Simulation summary

formula, symmetry, system, method, result, lab value
Na2OSb2Ti2, I4/mmm, -, HSEsol, net magnetization 0.03 μB/atom, -
Heusler GeMnRh2, Fm-3m, -, OFR2, average volume per atom 13.5 A^3/atom, -
palladium(II) iodate, Pbca, -, HSE06+D3, calculated bandgap energy 2.94 eV, -
Cu2RbS4V, Ama2, -, HSE06+D3, ΔH_f -0.89 eV atom⁻¹, -
rubidium tetrachloroaurate(III), C2/c, -, "r²SCAN+rVV10, corrected for spin-orbit coupling", calculated smallest direct gap 2.08 eV, -
olivine S4Tm2Zn, -, -, DFT-PBEsol, average volume per atom 22.5 A^3/atom, volume = 23.21 Å³/atom (diffraction)
ClInS4Sb2, C2/m, lattice parameters and atomic positions from r2SCAN+rVV10, DD-RSH-CAM with spin-orbit coupling, calculated bandgap energy 2.27 eV, band gap = 1.8 eV (UV-vis diffuse reflectance)
NaO10Te4Y, P42/nbc, -, PBE0, calculated bandgap energy 5.27 eV, -